First-principles data

tetragonal NiCuAl<sub>2</sub> (P4/mmm, tetragonal) by PBE => density of states within about 0.2 eV of the Fermi level 0.226 states/eV per atom, mean Fermi velocity 9.254 10⁵ m/s
trigonal ordered Hg<sub>0.25</sub>Zn<sub>0.75</sub>Te (P3m1, trigonal), ε<sub>biax</sub> = +1.5% in the (11-20) plane by r²SCAN => energy relative to the unstrained cell 3.506 meV/atom, mean in-plane stress, positive in tension 1.274 GPa
orthorhombic ordered W<sub>0.5</sub>Mo<sub>0.5</sub> (Imma, orthorhombic) by PBE => volume 16 Å³/atom
orthorhombic CoNi<sub>2</sub>Si<sub>6</sub> (Immm, orthorhombic) by r²SCAN => formation energy -0.4 eV/atom
Mn2PtPd2Ni3 (Pmm2) by PBEsol => magnetic moment 1.2 μB/atom
rhombohedral ordered Zr<sub>0.5</sub>Hf<sub>0.5</sub>N (R-3m, rhombohedral) by LDA => formation energy -2.2 eV/atom
monoclinic Li<sub>2</sub>C<sub>3</sub> (C2/m, monoclinic) by PBE+D3(BJ) => mean distance from the C site to its 2 nearest neighbours 1.429 Å
trigonal ordered In<sub>0.25</sub>Ga<sub>0.75</sub>Te (P3m1, trigonal), +1.5% uniaxial deformation along [1-100] by PBE+D3 (remark: doubtful: the gap is so narrow that the bands may be crossed or inverted) => calculated smallest direct gap 0.124 eV
Zr6CN3 (R3) by PET-OMAD-S (machine-learned potential) => formation energy -1.4 eV/atom
rutile magnesium fluoride (P4<sub>2</sub>/mnm, tetragonal), ε<sub>biax</sub> = -1.2% in the (001) plane by PBEsol (remark: without LO-TO splitting) => highest zone-center phonon 516 cm-1 [experimental value: unstrained MgF2 (rutile, P42/mnm): highest zone-centre phonon 511.2 cm⁻¹ (single crystal, 300 K, Raman spectroscopy)]
SnBiSbTe<sub>4</sub>, free-standing 2D crystal, ε<sub>biax</sub> = +1.5% in plane by PBE => energy relative to the unstrained cell 2.948 meV/atom, mean in-plane stress, positive in tension 1.326 N/m
MoTiPb2O6 (#87) by PBEsol => formation energy -2.0 eV/atom